compound, symmetry, case, functional, volume [Å^3/atom], measured
Cd₁₆OSe₁₅, I-43m, non-spin-polarized, DFT-r2SCAN, 27.8, -
Ta2MnFe3, P63/mmc, -, DFT-r2SCAN, 13.5, -
ErNi₂Al₃, P6/mmm, -, DFT-r2SCAN, 15.4, -
CsTlO₂, P6₃/mmc, -, DFT-r2SCAN, 18.2, -
barium orthoborate, R-3c, -, DFT-r2SCAN, 16.1, -
ScZr₂Sb, P4₂/mmc, -, r2SCAN+rVV10, 22.0, -
olivine-type Mg₂SiS₄, -, -, r2SCAN+rVV10, 19.8, -
BaAgInSn₂, I-4m2, -, DFT-r2SCAN, 29.1, -
ThMn₄Al₈, I4/mmm, -, DFT-r2SCAN, 16.0, -
tetradymite-type Sb2Te2Se, R-3m, -, r2SCAN+rVV10, 31.2, "volume = 30.32 Å³/atom (302 K, diffraction)"
alpha-PdSn₂, -, -, DFT (LDA), 20.8, volume = 21.37 Å³/atom (diffraction)
Zr2SiSb3, P-4m2, -, DFT-r2SCAN, 22.2, -